At the PET-MAD-S 1.6 (machine-learned potential) level, ordered BeHg₀.₅Zn₀.₅Te₀.₅Se₁.₅ (Cm) (+0.8% isotropic strain within the (001) plane) shows an elastic strain energy of 0.886 meV atom⁻¹ and a mean in-plane stress σ∥ (positive = tensile) of 0.787 GPa. At the PET-OMat-S (machine-learned potential) level, K₂PdSe₂ (Cmc2₁) (remark: without LO-TO splitting) shows a highest Γ-point phonon frequency of 227 cm^-1. According to r2SCAN, gallium(II) bromide (C2/m) has a calculated band gap Eg of 2.80 eV. At the LDA level, SnS2 (R-3m) (at 4 GPa) shows a volume of 20.1 Å³/atom. At the evGW@r²SCAN level, C4H4O2 (P21) (+3% biaxial strain in the (001) plane) shows a calculated band gap Eg of 8.03 eV. According to PBEsol, Al₂Co₃ (R3̄m) has a calculated band gap Eg of 0.00 eV. At the vdW-DF-cx level, Al2PAs (Pmn21) (-2.4% uniaxial strain along [010]) shows a CBM effective mass of 0.33 m_0. According to MS1, Mg₂SnBeSe₄ (C2/m) (remark: doubtful: it includes the strain energy of another functional's geometry) has a ΔEf of -0.69 eV atom⁻¹. According to r2SCAN, CrPt₃ (P6₃/mmc) has a magnetic moment per atom of 0.78 μB/atom. When CrPt3 (Pm-3m) is measured, the net moment is 0.63 μB/atom (from the magnetisation, on an annealed alloy). At the SevenNet-0 (machine-learned potential) level, Ni₅Cu₂Sn (I4/mmm) shows a lowest zone-center optical phonon frequency (negative if imaginary) of 104.3 cm^-1. At the N12-SX level, GaAl₄B₃N₈ (P3m1) shows a calculated minimum direct band gap of 2.653 eV. At the rVV10 level, CClN (Imm2) shows a directionally averaged hole effective mass (harmonic mean) of 1.485 m_0. According to DD-r²SCANH, Ge₂N₂O (Cmc2₁) has a calculated minimum direct band gap of 5.605 eV. At the HSE06 level, MoCoSi (P4/nmm) shows a lowest zone-center optical phonon frequency (negative if imaginary) of 159.3 cm^-1. At the PBEsol level, CdNi₃O₄ (Pm3̄n) shows a volume of 9.8 Å³/atom. At the r2SCAN level, ScTa₂Ga₄ (I4/mmm) (-0.75% isotropic strain within the (001) plane) shows a volume of 16.9 Å³/atom. At the AM05 level, MnPt₄Ni₄ (I4/mmm) shows a magnetic moment per atom of 0.72 μB/atom. According to EAM (force field), NiAgCu₅ (R3m) (remark: without LO-TO splitting) has a highest Γ-point phonon frequency of 267 cm^-1. At the PBEsol level, AuAl₃In₂Se₈ (P4̄) shows a lowest zone-center optical phonon frequency (negative if imaginary) of 16.69 cm^-1, a strong optical absorption onset E_onset at 10 μm⁻¹ of 2.265 eV, a reflectivity at 589 nm of 29.03 %, a refractive index at 589 nm of 3.283, an optical extinction coefficient at a wavelength of 589 nm of 0.400 and a refractive index at 193 nm of 1.883. At the GW (G₀W₀@r²SCAN) level, BiN2F5 (Immm) (-1.5% biaxial strain in the (100) plane) shows a calculated band gap Eg of 6.57 eV. At the HSE03 level, ZrAl2N (Cmmm) shows a calculated band gap Eg of 0.00 eV. At the LDA level, TiReSe₂Te₂ (C2/m) shows an average DOS within approximately ±0.4 eV of the Fermi level of 0.456 states/eV per atom. According to r2SCAN, Hf3Zr3PtPd (R3) has a volume of 20.0 Å³/atom. At the SOGGA level, Mn₃Ge (P6₃/mmc) (external pressure of 16 GPa) shows a calculated band gap Eg of 0.00 eV. When Mn3Ge (phase not stated) at ambient pressure is measured, the band gap is 0 eV (a metal, no gap).